Ce₂Se₂BrCl in P4̄m2, ε_[001] = +2%, uniaxial; HSE12s; highest spin moment of any atom 0.984 μ_B
Mg₂Mn₂S₃Se in C2/m; hybrid DFT (HSE06); highest spin moment of any atom 4.432 μ_B
CuNb₂O₆ in C2/m; LDA+U (remark: not the ground state); highest spin moment of any atom 0.677 μ_B
MnAs₂O₆ in P3̄1m, UUD spin structure; MS1; highest spin moment of any atom 4.600 μ_B; ΔE vs. the calculation with initially parallel spins -5.873 meV per Mn atom
Ba₂GaFe₃O₈ in P3; PBEsol+SOC (remark: not the ground state); highest spin moment of any atom 3.911 μ_B; largest magnitude of the atomic orbital moment μ_L 0.019 μ_B
FeI₃ in C2/m; DFT (r2SCAN); highest spin moment of any atom 3.853 μ_B
Ag₂MnSeO₆ in R3, ferromagnetic alignment; BLYP; highest spin moment of any atom 2.459 μ_B
Ba₃SrIr₂O₉ in P3̄m1; hybrid DFT (HSE06); highest spin moment of any atom 1.182 μ_B
HfZr₂VTe₈ in P2/m; HISS; highest spin moment of any atom 2.115 μ_B
TiCo in Pm3̄m, ε_[111] = -3.6%, uniaxial; hybrid DFT (HSE06) (remark: doubtful); highest spin moment of any atom 1.576 μ_B
RbCrSe₂ in C2/c; TASK; highest spin moment of any atom 3.079 μ_B
BaMnSb2 in P4/nmm, on the lattice of SrMnSb2; LAK; highest spin moment of any atom 4.103 μ_B; vs lab value: BaMnSb2 (I4/mmm): ordered moment 3.95 μB (for Mn, at 4 K, by neutron diffraction, on a single crystal)
Mn₂CoS₂O₄ in Cm; HISS; highest spin moment of any atom 2.970 μ_B
Mg₄VO₅ in I4/m, ferromagnetic alignment; r2SCAN-L; highest spin moment of any atom 2.585 μ_B
NdCuSn3 in I4mm; DFT (r2SCAN) (remark: not the ground state); highest spin moment of any atom 3.099 μ_B
LiLa₂FeO₆ in R3̄, ε_[0001] = +1.5%, uniaxial; hybrid DFT (HSE06) (remark: not the ground state); highest spin moment of any atom 2.719 μ_B; strain energy E_s 1.701 meV/atom; axial stress under uniaxial loading (tensile positive) 3.227 GPa
beta-oxygen (O); HSE06+D3(BJ); highest spin moment of any atom 0.828 μ_B
MgCrF5 in C2/c, spins parallel; MGGAC; highest spin moment of any atom 2.844 μ_B
CrHfF6 in I4/mmm, at 6 GPa; DFT (PBEsol); highest spin moment of any atom 3.671 μ_B
TlFeSi3O8 in P-1; DFT (r2SCAN); highest spin moment of any atom 4.090 μ_B
C₆H₁₄Cl₄CoN₂ in P2₁/c; r2SCAN+D3(BJ); highest spin moment of any atom 2.536 μ_B
U3O8 in Cmmm, started as C222; DFT (r2SCAN); highest spin moment of any atom 0.834 μ_B; E − E(Cmmm) 0.00 meV/atom
LaNdBiO₂ in P4/mmm; HSE03; highest spin moment of any atom 2.829 μ_B
FeCu₃C₆N₆ in P3̄1m; hybrid DFT (HSE06) (remark: doubtful: the run may have ended in a false, metastable or unconverged electronic or spin state); highest spin moment of any atom 0.311 μ_B
Mn₃B₇O₁₃Br in F4̄3c, 120° spin structure; DFT (PBEsol); highest spin moment of any atom 4.061 μ_B; ΔE vs. the calculation with initially parallel spins -2.232 meV per Mn atom
GdAsSO₂ in Cm; SCAN0; highest spin moment of any atom 6.869 μ_B
Mn₂CrSe₄ in P4̄2m; hybrid DFT (HSE06) (remark: doubtful); highest spin moment of any atom 4.315 μ_B
Ta₂WVSe₈ in P3m1; r2SCAN+rVV10; highest spin moment of any atom 1.163 μ_B
C12H11Cl3CoN6 in P-1, at 0.5 GPa; rVV10; highest spin moment of any atom 2.342 μ_B
C₁₂H₂₄MnN₆O₂S₄ in P2₁/c, 4 GPa; LDA+U; highest spin moment of any atom 4.426 μ_B
CaMnZnF6 in P312; DFT (PBEsol); highest spin moment of any atom 4.449 μ_B
K₂NaUCl₆ in Fm3̄m; CAM-B3LYP; highest spin moment of any atom 2.912 μ_B